First-principles data

ordered Mg₀.₅Zn₀.₅O [R3m]
functional: DFT-PBEsol
formation energy: -2.05 eV/atom

In4Se3S, sheet
functional: DFT-PBE
remark: doubtful
ionization energy: 5.99 eV

cubic Laves phase YIr₂, -0.5% biaxial strain parallel to (001)
functional: DFT-PBEsol
volume: 17.4 Å³/atom
measured: unstrained YIr2 (Fd-3m): volume 17.75 Å³/atom (diffraction)

Pt2CuAl [P4/mmm], +2.4% uniaxial strain along [001]
functional: DFT (LDA)
remark: without LO-TO splitting
highest zone-center phonon frequency: 264 cm-1

gamma-CuTi-type ZrAg, -1.5% biaxial strain parallel to (100)
functional: DFT (LDA)
lowest optical phonon at the zone centre (negative if imaginary): 132.0 cm⁻¹

CrGa₄ [C2/m], -1% biaxial strain parallel to (001)
functional: DFT-PBE
longest distance from Cr to its first shell of neighbours: 3.005 Å
strain normal to the (001) plane: 0.777 %

Cs₃MgBr₅ [I4/mcm]
functional: DFT (r2SCAN)
density: 3.750 g/cm³
mean distance to the nearest neighbour: 3.013 Å
lattice constant a: 9.654 Å
lattice constant c: 15.63 Å
mean distance from the Mg site to its 4 nearest neighbours: 2.480 Å

Hf₂TiO₆ [P3̄m1]
functional: LDA (VWN)
mean electron effective mass: 1.83 m_e

CrNbCN [R3m], in the unit cell of TiNbCN
functional: DFT-PBE
remark: doubtful
density of states within about 0.2 eV of the Fermi level: 0.278 states/eV per atom
spin polarisation near the Fermi level: -46.17 %

Pt₂Co₃Ni₃ [P4mm]
functional: LAK
density of states within about 0.2 eV of the Fermi level: 0.791 states/eV per atom
spin polarisation near the Fermi level: -68.31 %
largest spin moment on one atom: 2.114 μB

SnSi2O6 [C2], +3% uniaxial strain along [100]
functional: PET-MAD-S 1.6 (machine-learned potential)
volume: 14.4 Å³/atom

ordered Sn₀.₅Ge₀.₅S₀.₂₅Te₀.₇₅ [Cm], -2% biaxial strain parallel to (010)
functional: DFT-PBE
volume: 27.9 Å³/atom

La₂ScAlO₆ [P4/mmm], 6 GPa
functional: DFT-PBEsol
change in volume: -2.972 %

ordered BaCd₀.₅Hg₀.₅Te₂ [Pmn2₁]
functional: MACE-MPA-0 (machine-learned potential)
lowest optical phonon at the zone centre (negative if imaginary): 20.92 cm⁻¹

GeBi₃InSe₇ [P3m1]
functional: rVV10
calculated band gap: 0.39 eV

L12 Ag3Au [Pm-3m], on the lattice of Ag3In
functional: WC
lowest optical phonon at the zone centre (negative if imaginary): 94.56 cm⁻¹

CdSn3Cu2O6 [P4mm], -2.25% biaxial strain in the (001) plane
functional: r2SCAN+rVV10
density of states within about 0.4 eV of the Fermi level: 0.200 states/eV per atom
spin polarisation near the Fermi level: -6.79 %
largest spin moment on one atom: 0.284 μB

RbAu₄Cd₆ [P6̄m2]
functional: vdW-DF
remark: doubtful: it includes the strain energy of another functional's geometry
formation energy: -0.21 eV/atom

GeSn₅ [P3m1], under uniaxial strain of -1.5% in the [0001] direction
functional: DFT-PBEsol
lattice constant a: 4.539 Å
lattice constant c: 10.94 Å
density: 5.667 g/cm³
mean distance to the nearest neighbour: 2.730 Å
shortest distance from Ge to its first shell of neighbours: 2.637 Å
longest distance from Ge to its first shell of neighbours: 2.729 Å

ordered Cd₀.₅Zn₀.₅S [P3m1]
functional: AM05+U
remark: doubtful: it includes the strain energy of another functional's geometry
energy relative to the R3m structure: 1.04 meV/atom

Mg₂CdO₃ [Immm]
functional: DFT-PBEsol
lattice constant a: 3.086 Å
lattice constant b: 4.447 Å
lattice constant c: 9.378 Å
density: 5.394 g/cm³
mean distance to the nearest neighbour: 2.115 Å
shortest distance from Cd to its first shell of neighbours: 2.224 Å

ordered Cd₀.₂₅Hg₀.₂₅Zn₀.₅S [P3m1], 8 GPa
functional: PBE+D3(BJ)
hole mass (harmonic mean over directions): 0.368 m_e

Mg₂SnTiO₆ [Pmm2]
functional: DFT (r2SCAN)
volume: 13.1 Å³/atom

aluminum [Im3̄m]
functional: PET-OMat-S (machine-learned potential)
volume: 17.1 Å³/atom
measured: Al (Fm-3m): volume 16.41 Å³/atom (diffraction)

In₃Al₂BN₆ [P31m], under uniaxial strain of +1% in the [0001] direction
functional: DFT-PBE
remark: doubtful
static dielectric constant: 14.1

NiAs-type PtSb [P6₃/mmc], -1% biaxial strain parallel to (0001)
functional: DFT (r2SCAN)
lattice constant a: 4.134 Å
lattice constant c: 5.588 Å
density: 12.72 g/cm³
mean distance to the nearest neighbour: 2.765 Å
shortest distance from Sb to its first shell of neighbours: 2.765 Å
longest distance from Sb to its first shell of neighbours: 2.765 Å
measured: unstrained PtSb (NiAs type, P63/mmc): a = 4.138, c = 5.471 Å

TaNbWC₃ [P3m1]
functional: PET-OMat-S (machine-learned potential)
volume: 11.0 Å³/atom

Y₂InN₃ [P3̄m1]
functional: DFT-PBE
volume: 14.1 Å³/atom

double perovskite barium magnesium tungstate, under uniaxial strain of -4.5% in the [001] direction
functional: MACE-MPA-0 (machine-learned potential)
remark: without LO-TO splitting
highest zone-center phonon frequency: 807 cm-1
measured: unstrained Ba2MgWO6 (Fm-3m): highest zone-centre phonon 807 cm⁻¹ (300 K, Raman spectroscopy)

Ag₂CuSn [Pmm2], +0.8% biaxial strain parallel to (001)
functional: DFT-PBEsol
longest distance from Sn to its first shell of neighbours: 2.973 Å
strain normal to the (001) plane: -1.017 %

ordered In₀.₈₇₅Al₀.₁₂₅N [Pm], (001) biaxial strain, ε∥ = +1%, ε⊥ = 0
functional: DFT (r2SCAN)
mean distance to the nearest neighbour: 2.101 Å
shortest distance from In to its first shell of neighbours: 2.145 Å
longest distance from In to its first shell of neighbours: 2.279 Å

TaMoSe4 [P-6m2], +2.4% uniaxial strain along [1-100]
functional: PBE+D3(BJ)
lattice constant a: 3.408 Å
lattice constant c: 12.62 Å
density: 7.872 g/cm³
mean distance to the nearest neighbour: 2.560 Å
shortest distance from Se to its first shell of neighbours: 2.541 Å
longest distance from Se to its first shell of neighbours: 2.598 Å